Ti9ZnIn2 (P4/mmm), neutral Ti vacancy (site 4 of 4), 24-atom cell, from the pure elements by PET-OMAD-S (machine-learned potential) → formation enthalpy 1.92 eV
SrCO3 (P21/m) by DFT (PBEsol) → mean atomic volume 13.2 Å^3/atom [experiment: SrCO3 (Pnma): volume 12.84 Å³/atom (diffraction)]
Ba3ZnN2O (P4/mmm), Ge substituting for N, 1 in 8 by DFT (PBEsol) (remark: doubtful: the moment doesn't fit the electron count, so bands are partly filled on this k-mesh) → total spin moment per cell 0.598 μ_B, largest local magnetic moment (spin contribution) 0.090 μ_B
RuInI6 (C2), sheet, 1 layer by HSE06+D3(BJ) → EA 5.21 eV
hafnium tantalum niobium carbide (HfTaNbC3) (P4mm), substitutional tungsten on the tantalum site (site 2 of 2), 1 in every 8 substituted by DFT (r2SCAN) → a-axis lattice constant 3.198 angstrom, cell length c 13.55 angstrom, average bond length at the dopant site (6 nearest neighbors) 2.242 angstrom, lattice volume change on a per-atom basis -0.319 %
BaAl2O4 (P6322), As substituting for O (5-fold site), 3.12% As by r²SCAN0 → calculated highest occupied to lowest unoccupied eigenvalue gap 2.731 eV, total spin moment per cell 1 μ_B, largest local magnetic moment (spin contribution) 0.444 μ_B
titanium platinum silicide (TiPtSi2) (Pmn21), (010) surface, 16.7 Å slab by DFT (r2SCAN) → mean distance to the closest neighbouring atom 2.504 angstrom, height difference between the highest and lowest nuclei in the film 15.79 angstrom, min. internuclear distance 2.346 angstrom
ordered Cd0.5Zn0.5S (P-4m2) by DFT (r2SCAN) → mean atomic volume 22.3 Å^3/atom
IrPd8 intermetallic (I4/mmm), (001) surface, 3.9 Å slab by vdW-DF2 (remark: doubtful: it includes the strain energy of another functional's geometry) → surface formation energy 1.12 J m⁻²
Ta3Ru2Al (P4/mmm), (110) surface, 4.2 Å film by HSE12s+SOC → DOS within ~0.2 eV of EF 0.772 states/eV per atom
Ti3S4Se2 (P3m1), As substituting for Se (site 2 of 2), 1 in 8 by DFT (LDA) → DOS within ~0.4 eV of EF 0.301 states/eV per atom
beryllium cadmium mercury sulfide (BeCd3HgS5) (P1) by hybrid DFT (HSE06) → mean atomic volume 22.8 Å^3/atom
lanthanum ruthenium germanide (LaRuGe3) (I4mm) by HISS → DOS within ~0.4 eV of EF 0.285 states/eV per atom
ordered KLiSe0.5Te0.5 (P4mm), substitutional antimony on the tellurium site, 1 in every 4 substituted by hybrid DFT (HSE06) → calculated largest Eg near the Fermi energy 1.974 eV, calculated highest occupied to lowest unoccupied eigenvalue gap 0.000 eV, total spin moment per cell 1 μ_B, largest local magnetic moment (spin contribution) 0.462 μ_B
titanium dioxide-II, substitutional copper on the titanium site, x_Cu = 12.5% by PBEsol+DMFT → maximum PM-phase persistent d-shell moment 0.379 μ_B, largest instantaneous d-electron local moment 0.985 μ_B
stannite copper zinc germanium sulfide (I-42m), substitutional iron on the germanium site, 1 in every 4 substituted by r²SCAN+rVV10 → total spin moment per cell 4.011 μ_B, largest local magnetic moment (spin contribution) 3.544 μ_B
WAl5 intermetallic (P6322), substitutional ruthenium on the tungsten site, 1 in every 6 substituted by hybrid DFT (HSE06) → ΔE_sub -0.92 eV
TiMo2S3Se3 (Cm), substitutional phosphorus on the sulfur site (next to 1 Mo and 2 Ti), 1 in every 9 substituted by HSE06+D3(BJ) → calculated largest Eg near the Fermi energy 0.390 eV
Pb4SnSe2Te3 (Cm), neutral tellurium vacancy (next to 5 Pb and 1 Sn), 30-atom simulation cell by DFT (PBEsol) → calculated highest occupied to lowest unoccupied eigenvalue gap 0.182 eV, calculated largest Eg near the Fermi energy 0.423 eV
cadmium tin sulfide (CdSnS2) (P63mc), (11-20) surface, 9.9 Å slab by HISS → EA 3.54 eV
tin bismuth telluride (Sn4BiTe5) (I4/m) by DFT (r2SCAN) → heat of formation -0.20 eV per atom
Pt2Ni3Al5 intermetallic (P4/mmm), neutral nickel vacancy (8-fold site), 40-atom simulation cell by DFT (PBEsol) → DOS within ~0.4 eV of EF 0.400 states/eV per atom
RuIrCo4 (Amm2) by hybrid DFT (HSE06) → DOS within ~0.2 eV of EF 0.476 states/eV per atom, DOS spin polarization near EF 6.37 %, largest local magnetic moment (spin contribution) 2.145 μ_B
scandium zirconium nitride (Sc3ZrN4) (Cmmm), substitutional oxygen on the nitrogen site (next to 4 Sc and 2 Zr), 1 in every 16 substituted by DFT (PBEsol) → DOS within ~0.4 eV of EF 0.179 states/eV per atom